According to r2SCAN+rVV10, Ni2Se3 in P-31c has a cell volume per atom of 17.2 A^3/atom.
At the RPBE level, a (116) slab of tetragonal YPd4Cu in No. 139 shows an oxygen adsorption energy calculated with the RPBE functional of 0.39 eV, a RPBE Ead(CO) of -1.66 eV and an E_ads(O) − E_ads(CO) (RPBE) of 2.05 eV.
According to r²SCAN, the (0001) surface of WRu7 in P-6m2 (remark: on the WRu3 side of (0001), with the saddle 0.13 eV below the gas) has an energy barrier for dissociating gaseous H2O on the surface (r²SCAN) of 0.00 eV.
According to r2SCAN+rVV10, tetragonal SrPbTe2 in No. 141 has a bulk modulus B0 of 40 GPa.
According to r²SCAN, a (102) slab of tetragonal MnNi2CdSb2 in No. 122 has a workfunction of 4.51 eV.
According to r2SCAN+U, Rb12U5IBr36 in P-1 has a formation enthalpy of -1.69 eV/atom.
According to r²SCAN, rhombohedral Li2Mg2Hf3N6 in No. 166 has a G-modulus of 136 GPa and an elastic modulus of 324 GPa.
According to r2SCAN+rVV10, rhombohedral CsPt2Se3 in No. 166 has a magnetization M of 0.00 μ_B/atom.
At the r2SCAN+rVV10 level, monoclinic (CO2)2(SO3) in No. 5 shows a G-modulus of 5 GPa and an elastic modulus of 12 GPa.
According to r²SCAN, a (001) slab of orthorhombic Y2AlN in No. 63 has a γ_surf of 1.12 J/m^2.
According to G₀W₀@r2SCAN, γ-InSe in No. 160 (start: r²SCAN) has a G0W0-corrected r2SCAN minimum direct band gap of 1.43 eV and a difference between the direct and fundamental band gaps (G0W0 from r2SCAN) of 0.00 eV. Experimentally, it has a smallest direct gap of 1.35 eV (rhombohedral).
At the r²SCAN level, a (01-11) slab of trigonal YTh2N2 in No. 164 shows a workfunction of 2.93 eV.
At the PBEsol level, orthorhombic Na2O2 in No. 64 shows a cell volume per atom of 12.9 A^3/atom. As measured, Na2O2 (P-62m) has a volume of 12.40 Å³/atom (diffraction).
According to r2SCANh, triclinic Y16MnGa15O48 in No. 1 has a formation enthalpy of -2.99 eV/atom.
At the r²SCAN level, cubic YScC in No. 216 shows a maximum local magnetic moment of 0.06 μ_B, a volume magnetization μ0M of 0.09 T and an absolute value of the spin polarization at EF of 5 %.
According to r²SCAN, a (011) slab of orthorhombic Cu2SiO3 in No. 19 has a γ_surf of 0.71 J/m^2.